1. InGaAsSb (P-4m2): PET-OMat-S (machine-learned potential) (remark: without LO-TO splitting) maximum zone-center phonon frequency (no LO-TO splitting) 222 cm⁻¹
2. Rb2SnMg2Te4 (C2/m): r²SCAN (remark: without LO-TO splitting) maximum zone-center phonon frequency (no LO-TO splitting) 293 cm⁻¹
3. Zr2NbCo2 (Immm), +3.6% biaxial strain in the (001) plane, other dimensions held: MACE-MPA-0 (machine-learned potential) (remark: without LO-TO splitting) maximum zone-center phonon frequency (no LO-TO splitting) 193 cm⁻¹
4. iron chromium sulfide (FeCr2S4) (C2/m), -2.4% biaxial strain in the (001) plane: SevenNet-0 (machine-learned potential) (remark: without LO-TO splitting) maximum zone-center phonon frequency (no LO-TO splitting) 443 cm⁻¹ [measured: unstrained FeCr2S4 (cubic spinel, Fd-3m): highest zone-centre phonon = 380 cm⁻¹ (single crystal, FIR reflectivity)]